First-principles data

When Ti4MoAl3 (Cm) (-3% biaxial strain in the (100) plane) is calculated with r2SCAN meta-GGA, the volume per atom is 15.7 Å³ per atom. Experimentally, NiAl (Pm-3m) has a volume of 11.96 Å³/atom (diffraction). When B2 nickel monoaluminide (Pm3̄m) is calculated with optB88-vdW, the volume per atom is 12.3 Å³ per atom. We ran DFT (PBEsol) on Al₃In₂N₅ (R3m) (-1% (0001) biaxial strain) and found that its volume per atom is 12.2 Å³ per atom. In the lab, unstrained CuTlSe2 (I-42d) shows a volume of 24.81 Å³/atom (diffraction). When CuTlSe2 (I-42d) (-0.75% biaxial strain in the (001) plane) is calculated with PBE+D3(BJ), the volume per atom is 25.9 Å³ per atom. When Fe3Co5 (Amm2) (-1.2% biaxial strain in the (001) plane) is calculated with SevenNet-l3i5 (machine-learned potential), the volume per atom is 11.0 Å³ per atom. We ran DFT (PBEsol) on MnRuO₄ (Cmmm) (remark: doubtful) and found that its volume per atom is 9.7 Å³ per atom. When Si₅GeN₈ (Cc) is calculated with DFT (PBEsol), the volume per atom is 10.8 Å³ per atom. We ran DFT (PBEsol) on Mo₂Fe (P3̄m1) (ordered, space group P3̄m1, 42% unlike pairs) and found that its volume per atom is 14.0 Å³ per atom. We ran PET-OMat-S (machine-learned potential) on Ni4AgZn5 (P4/mmm) (+1.5% uniaxial strain along [110]) and found that its volume per atom is 12.9 Å³ per atom. When Ga₂In₄SbAs₅ (C2) is calculated with DFT (PBEsol), the volume per atom is 27.3 Å³ per atom. When Bi₂ZnSr₂ (Ibam) is calculated with PET-OMat-S (machine-learned potential), the volume per atom is 34.5 Å³ per atom. When LaScAl2O6 (P4/mmm) (at 5 GPa) is calculated with PET-MAD-S 1.6 (machine-learned potential), the volume per atom is 9.9 Å³ per atom. We ran DFT (PBEsol) on TaVS5 (Pm) and found that its volume per atom is 20.0 Å³ per atom. When Ba2CuWO6 (I4/m) is measured, the volume is 13.37 Å³/atom (diffraction). When Ba2CuWO6 (Fm-3m) is calculated with PET-OMat-S (machine-learned potential), the volume per atom is 13.9 Å³ per atom. We ran DFT-LDA on CdZnSSe (P3m1) and found that its volume per atom is 22.8 Å³ per atom. When Ga₂BSbAs₂ (P3m1) is calculated with PET-OMAD-S (machine-learned potential), the volume per atom is 21.0 Å³ per atom. We ran DFT (PBE) on NiZnPCl (I4̄m2) (pressure: 3 GPa) and found that its volume per atom is 16.5 Å³ per atom. We ran DFT (PBE) on GaIn₅As₆ (Pm) (-0.75% (010) biaxial strain) and found that its volume per atom is 28.3 Å³ per atom. When Pd₂PtFe₉ (P4/mmm) (+0.5% (001) biaxial strain) is calculated with DFT (PBEsol), the volume per atom is 12.5 Å³ per atom. We ran PET-MAD-S 1.6+D3(BJ) (machine-learned potential) on Zn₃MgO₄ (P4̄3m) (uniaxial strain ε = +1.5% along [001]) and found that its volume per atom is 11.7 Å³ per atom. We ran DFT (PBEsol) on AlGaO₃ (R3̄c) and found that its volume per atom is 9.2 Å³ per atom. When GeSiO₄ (C2) (pressure: 3 GPa) is calculated with rigid-ion Morse (force field), the volume per atom is 14.9 Å³ per atom. Experimentally, NiMg2 (P6222) has a volume of 17.25 Å³/atom (diffraction). We ran DFT (PBEsol) on hexagonal NiMg₂ and found that its volume per atom is 16.6 Å³ per atom. In experiments on WN (P-6m2), the volume is 10.23 Å³/atom (diffraction). When WN (tungsten mononitride) (P6₃/mmc) is calculated with vdW-DF-cx, the volume per atom is 10.1 Å³ per atom. We ran PET-OMat-S (machine-learned potential) on Ti₃Hf₂N₅ (R3̄m) (uniaxial strain ε = +1.6% along [0001]) and found that its volume per atom is 10.5 Å³ per atom. We ran DFT (PBEsol) on SnSi₄C₅ (I4̄) and found that its volume per atom is 11.3 Å³ per atom. We ran rev-vdW-DF2 on GaBNP (P3m1) and found that its volume per atom is 13.3 Å³ per atom. We ran DFT-LDA on HgCdSSe (P3m1) (+1% (0001) biaxial strain) and found that its volume per atom is 26.2 Å³ per atom. We ran DFT (PBEsol) on Sb₃Ga₃N₄As₂ (P3m1) and found that its volume per atom is 18.5 Å³ per atom. When TaTiSi₄ (C2/m) (+0.5% (001) biaxial strain) is calculated with MACE-MPA-0 (machine-learned potential), the volume per atom is 14.6 Å³ per atom. Experimentally, Y2O3 (Ia-3) at ambient pressure has a volume of 14.90 Å³/atom (295 K, diffraction). When A-type yttrium(III) oxide (P3̄m1) (pressure: 5 GPa) is calculated with DFT (PBE), the volume per atom is 13.3 Å³ per atom. When KTlBr2 (P-3m1) is calculated with PET-MAD-S 1.6 (machine-learned potential), the volume per atom is 37.0 Å³ per atom.